Simulation summary

DFT (r2SCAN) predicts that SnSi2 [P3m1] has a lattice constant a of 4.116 Å, a lattice constant c of 10.11 Å, a density of 3.916 g/cm³, a mean distance to the nearest neighbour of 2.471 Å, a shortest distance from Sn to its first shell of neighbours of 2.552 Å and a longest distance from Sn to its first shell of neighbours of 2.609 Å.

DFT (r2SCAN) gives rhombohedral cesium hexabromotungstate(V) [No. 166] (biaxial ε_∥ = +1.5%, (0001) plane) a lattice constant a of 10.40 Å, a lattice constant c of 9.190 Å, a density of 4.610 g/cm³, a mean distance to the nearest neighbour of 2.651 Å, a shortest distance from W to its first shell of neighbours of 2.493 Å and a longest distance from W to its first shell of neighbours of 2.493 Å.

DFT (r2SCAN) gives rhombohedral RaSeSrTe [No. 160] a lattice constant a of 4.776 Å, a lattice constant c of 23.59 Å, a density of 5.563 g/cm³, a mean distance to the nearest neighbour of 3.311 Å and a mean distance from Sr to its 6 nearest neighbours of 3.298 Å.

DFT (r2SCAN) predicts that rhombohedral AlInN2 [No. 160] (biaxial ε_∥ = +1.5%, (10-10) plane) has a lattice constant a of 3.287 Å, a lattice constant c of 16.67 Å, a density of 5.354 g/cm³, a mean distance to the nearest neighbour of 1.959 Å, a shortest distance from In to its first shell of neighbours of 2.114 Å and a longest distance from In to its first shell of neighbours of 2.206 Å.

DFT (r2SCAN) gives tetragonal platinous sulfide [No. 131] (external pressure of 6 GPa) a lattice constant a of 3.427 Å, a lattice constant c of 6.108 Å, a density of 10.52 g/cm³, a mean distance to the nearest neighbour of 2.295 Å, a shortest distance from Pt to its first shell of neighbours of 2.295 Å and a longest distance from Pt to its first shell of neighbours of 2.295 Å. When PtS (cooperite, tetragonal, P42/mmc) at ambient pressure is measured, the density is 10.04 g/cm³. When PtS (tetragonal, B17, P42/mmc) at ambient pressure is measured, a = 3.469, c = 6.109 Å.

DFT (r2SCAN) gives monoclinic Au2CsK2RbSb2 [No. 6] (biaxial ε_∥ = -0.5%, (001) plane) a lattice constant a of 6.532 Å, a lattice constant b of 6.880 Å, a lattice constant c of 7.009 Å, a density of 5.198 g/cm³, a mean distance to the nearest neighbour of 3.123 Å and a shortest distance from Au to its first shell of neighbours of 2.658 Å.

DFT (r2SCAN) predicts that Mg2Cd3Te5 [I-4m2] has a lattice constant a of 4.622 Å, a lattice constant c of 32.45 Å, a density of 4.905 g/cm³, a mean distance to the nearest neighbour of 2.815 Å, a shortest distance from Cd to its first shell of neighbours of 2.837 Å and a longest distance from Cd to its first shell of neighbours of 2.842 Å.

DFT (r2SCAN) gives orthorhombic AlInPSb [No. 25] (external pressure of 1 GPa) a lattice constant a of 4.190 Å, a lattice constant b of 4.264 Å, a lattice constant c of 6.008 Å, a density of 4.557 g/cm³, a mean distance to the nearest neighbour of 2.516 Å and a shortest distance from Al to its first shell of neighbours of 2.429 Å.

hybrid DFT (HSE06) gives rhombohedral Mg2Pb3S3Se2 [No. 166] (biaxial ε_∥ = -2%, (10-10) plane) a lattice constant a of 4.093 Å, a lattice constant c of 49.63 Å, a density of 6.526 g/cm³, a mean distance to the nearest neighbour of 2.778 Å, a shortest distance from S to its first shell of neighbours of 2.658 Å and a longest distance from S to its first shell of neighbours of 2.968 Å.

hybrid DFT (HSE06) gives orthorhombic Cl3Cs2Tl [No. 71] a lattice constant a of 4.836 Å, a lattice constant b of 6.888 Å, a lattice constant c of 14.56 Å, a density of 3.948 g/cm³, a mean distance to the nearest neighbour of 3.366 Å and a shortest distance from Cs to its first shell of neighbours of 3.435 Å.

DFT (r2SCAN) gives rhombohedral CuSr [No. 166] (-3% strain applied along the [0001] axis) a lattice constant a of 4.308 Å, a lattice constant c of 22.76 Å, a density of 4.116 g/cm³, a mean distance to the nearest neighbour of 2.829 Å, a shortest distance from Sr to its first shell of neighbours of 3.170 Å and a longest distance from Sr to its first shell of neighbours of 3.178 Å.

DFT (r2SCAN) predicts that monoclinic AgAu2In2Ni [No. 5] (biaxial ε_∥ = +2%, (010) plane) has a lattice constant a of 9.168 Å, a lattice constant b of 5.191 Å, a lattice constant c of 5.428 Å, a density of 11.78 g/cm³, a mean distance to the nearest neighbour of 2.654 Å and a shortest distance from Au to its first shell of neighbours of 2.610 Å.

DFT (r2SCAN) gives trigonal Ca2O3Sr [No. 164] (external pressure of 12 GPa) a lattice constant a of 3.368 Å, a lattice constant c of 8.288 Å, a density of 4.400 g/cm³, a mean distance to the nearest neighbour of 2.368 Å, a shortest distance from Ca to its first shell of neighbours of 2.350 Å and a longest distance from Ca to its first shell of neighbours of 2.351 Å.

hybrid DFT (HSE06) predicts that rhombohedral Cd2MgO4Zn [No. 160] has a lattice constant a of 3.384 Å, a lattice constant c of 33.92 Å, a density of 5.605 g/cm³, a mean distance to the nearest neighbour of 2.041 Å, a shortest distance from O to its first shell of neighbours of 1.946 Å and a longest distance from O to its first shell of neighbours of 2.195 Å.

DFT (r2SCAN) predicts that hexagonal AuC2InTi4 [No. 187] has a lattice constant a of 3.098 Å, a lattice constant c of 13.89 Å, a density of 7.587 g/cm³ and a mean distance to the nearest neighbour of 2.323 Å.

r2SCAN+rVV10 predicts that rhombohedral Bi2GeSnTe5 [No. 160] has a lattice constant a of 4.324 Å, a lattice constant c of 54.96 Å, a density of 6.982 g/cm³, a mean distance to the nearest neighbour of 3.004 Å, a shortest distance from Sn to its first shell of neighbours of 2.964 Å and a longest distance from Sn to its first shell of neighbours of 2.964 Å.

hybrid DFT (HSE06) predicts that hexagonal rubidium chloride [No. 194] has a lattice constant a of 4.595 Å, a lattice constant c of 8.080 Å, a density of 2.718 g/cm³, a mean distance to the nearest neighbour of 3.334 Å and a mean distance from Cl to its 6 nearest neighbours of 3.334 Å. As measured, RbCl (cubic, Fm-3m) has a density of 2.76 g/cm³ (298 K).

DFT (r2SCAN) gives trigonal Ge8PbSi3 [No. 156] (external pressure of 1 GPa) a lattice constant a of 4.003 Å, a lattice constant c of 19.92 Å, a density of 5.242 g/cm³, a mean distance to the nearest neighbour of 2.434 Å, a shortest distance from Ge to its first shell of neighbours of 2.387 Å and a longest distance from Ge to its first shell of neighbours of 2.698 Å.

DFT (r2SCAN) gives zinc-blende cadmium(II) telluride [No. 216] a lattice constant a of 6.558 Å, a density of 5.652 g/cm³, a mean distance to the nearest neighbour of 2.840 Å and a mean distance from Te to its 4 nearest neighbours of 2.840 Å. When it is measured, a = 6.48 Å (zincblende, 300 K) and the density is 5.87 g/cm³ (zincblende).

DFT (r2SCAN) gives tetragonal FeHf4 [No. 87] (external pressure of 6 GPa) a lattice constant a of 7.639 Å, a lattice constant c of 3.203 Å, a density of 13.68 g/cm³ and a mean distance to the nearest neighbour of 2.696 Å.

HSE06+D3 predicts that monoclinic Mo2Se6W [No. 8] (external pressure of 1.5 GPa) has a lattice constant a of 5.632 Å, a lattice constant b of 9.755 Å, a lattice constant c of 6.630 Å, a density of 8.075 g/cm³, a mean distance to the nearest neighbour of 2.503 Å and a shortest distance from Se to its first shell of neighbours of 2.502 Å.

DFT (r2SCAN) gives trigonal AlAsInP [No. 156] (external pressure of 1 GPa) a lattice constant a of 4.066 Å, a lattice constant c of 6.685 Å, a density of 4.298 g/cm³, a mean distance to the nearest neighbour of 2.427 Å, a shortest distance from Al to its first shell of neighbours of 2.358 Å and a longest distance from Al to its first shell of neighbours of 2.474 Å.

HSE06+D3 gives alpha-CF4 [C2/c] (remark: doubtful: the pseudopotential, basis or grid may have caused an error) a lattice constant a of 8.517 Å, a lattice constant b of 4.307 Å, a lattice constant c of 8.400 Å and a density of 2.178 g/cm³. In experiments on it, a = 8.435, b = 4.32, c = 8.48 Å (diffraction, on the paper's own axes).

rVV10 gives monoclinic CaO4 [No. 10] a lattice constant a of 3.253 Å, a lattice constant b of 3.246 Å, a density of 2.693 g/cm³, a mean distance to the nearest neighbour of 1.588 Å and a β of the conventional cell of 96.58 °.